Simulation summary

- Zr4AuAg (P4/mmm): PET-OMAD-S (machine-learned potential) elastic stiffness coefficient c44 64.72 GPa, ν (Hill average) 0.380, aggregate compressional wave velocity VP 4.023 km s⁻¹, shear sound speed (polycrystalline) 1.768 km s⁻¹, Debye temperature from elastic constants 217.1 K
- LaAuInGa2 (Imm2), (1 0 0) surface, 8.7 Å thin film: DFT (PBEsol) density of electronic states g(E) within roughly 0.2 eV on either side of the Fermi level 0.640 states/eV per atom
- Ta4W2Mo3 (P-3m1), Hf substituting for Ta (next to 7 Mo, 4 Ta and 3 W), 25% Hf: MS1 density of electronic states g(E) within roughly 0.4 eV on either side of the Fermi level 0.772 states/eV per atom
- HfZrNbS6, neutral Hf vacancy in a sheet, 36-atom cell: hybrid DFT (HSE06) density of electronic states g(E) within roughly 0.4 eV on either side of the Fermi level 0.002 states/eV per atom
- Pt5AlSn (P4/mmm): AM05 density of electronic states g(E) within roughly 0.4 eV on either side of the Fermi level 0.523 states/eV per atom
- PdNb2S6 (C2/m), neutral H interstitial, 27-atom cell, from the pure elements: r²SCAN+rVV10 E_f 0.04 eV
- Na2SrO2 (P-3m1), (11-20) surface, 9.4 Å film: DFT-LDA valence band maximum below the vacuum level 3.48 eV
- TiVSn2S8 (C2/m), neutral Ti interstitial (Ti(i)), relative to the pure elements, supercell of 24 atoms: SevenNet-0 (machine-learned potential) E_f -2.29 eV
- CoNiGe (Pmc2_1): DFT (PBEsol) density of electronic states g(E) within roughly 0.4 eV on either side of the Fermi level 0.841 states/eV per atom
- CaMgAl4 (F-43m), Y-for-Ca substitution (YCa), 1 of 8 replaced: DFT (r2SCAN) lattice constant a 7.807 angstrom, average distance from the dopant site to its 16 nearest neighbors 3.237 angstrom, volume change per atom -0.294 %
- hafnium germanate (HfGeO4) (P2_1/c): DFT (r2SCAN) cell volume per atom 10.8 A^3/atom [expt.: HfGeO4 (I41/a): volume = 10.34 Å³/atom (diffraction)]
- BeCN2 (I-42d): BEEF-vdW theoretical bandgap energy 4.66 eV
- Hf2TiSnS4Se4 (C2/m): SOGGA (remark: doubtful: it includes the strain energy of another functional's geometry) HfTiS2Se2–HfSnS2Se2 mixing energy (P2/m endmembers as reference) 22.40 meV/atom
- Co2Pt2Ni3 (R-3m): EAM (force field) elastic stiffness coefficient c44 56.14 GPa, ν (Hill average) 0.353
- CsInVCl6 (P312): DFT (r2SCAN) (remark: not the ground state) lattice constant a 6.525 angstrom, unit-cell parameter c 7.894 angstrom
- Zr4FeGa (P4/mcc), (110) surface, 13.7 Å film: r²SCAN+rVV10 work function Φ 3.23 eV
- PrRh2Si2 (I4/mmm): vdW-DF2 theoretical bandgap energy 0.00 eV [expt.: band gap = 0 eV (ThCr2Si2-type body-centred tetragonal, metallic, no gap)]
- Cu3Zn (P6_3/mmc), Au-for-Zn substitution (AuZn), 1 of 6 replaced: DFT (PBEsol) density of electronic states g(E) within roughly 0.4 eV on either side of the Fermi level 0.267 states/eV per atom
- AuSbS2 (P-1): DFT-LDA effective mass of electrons 0.36 m_0
- YNiZn3 (P2_1/m), (0 1 0) surface, 4.0 Å thin film: hybrid DFT (HSE06) (remark: doubtful: it includes the strain energy of another functional's geometry) E_surf 1.19 J/m²
- Sr3Rh4Zn2, slab cut parallel to the (001) plane, ca. 8 Å thick, in the ordered crystal's own setting, outermost Rh sites occupied by Ir: LDA (VWN) net magnetization 0.00 μ_B/atom
- MnCo4Al5 (P4/mmm), (110) surface, 8.0 Å film: vdW-DF-C09 net magnetization 0.24 μ_B/atom
- PtAgBi2 (P-3m1), Mg-for-Bi substitution (MgBi), 1 of 18 replaced: AM05 density of electronic states g(E) within roughly 0.4 eV on either side of the Fermi level 0.369 states/eV per atom
- BaSr3La4N4Se4 (P1): PET-OMat-S (machine-learned potential) formation energy -1.61 eV per atom
- ordered WSe1.5Te0.5 (P2/m), freestanding sheet, 1-layer-thick film: sX-LDA (remark: doubtful) EA 4.09 eV
- SrPd2As2P2 (Immm): DFT (PBEsol) bulk modulus 90 GPa
- WMo2Se3Te3 (Cm), freestanding sheet, 2L: r²SCAN+D3(BJ) effective mass of electrons 0.48 m_0
- RhPt (P4/nmm), neutral Pt monovacancy (VPt), 32 atoms/cell: hybrid DFT (HSE06) density of electronic states g(E) within roughly 0.4 eV on either side of the Fermi level 0.974 states/eV per atom
- Ta4Mo (R-3m), (0001) surface, 4.7 Å thin film: hybrid DFT (HSE06) work function Φ 3.53 eV
- AgZnGa (P3m1): PET-OMat-S (machine-learned potential) formation energy -0.01 eV per atom
- Y2Au2Si3 (P2_1/m), neutral Si monovacancy (VSi) (6-fold site), relative to the pure elements, supercell of 28 atoms: DFT (r2SCAN) E_f 0.77 eV
- Hf3ZrTi2N6 (P4/mmm), neutral N monovacancy (VN) (next to 2 Hf and 4 Ti), 48 atoms/cell: DFT (r2SCAN) average outward displacement of the defect's nearest neighbors 0.081 angstrom, displacement d_max of the most displaced host atom 0.102 angstrom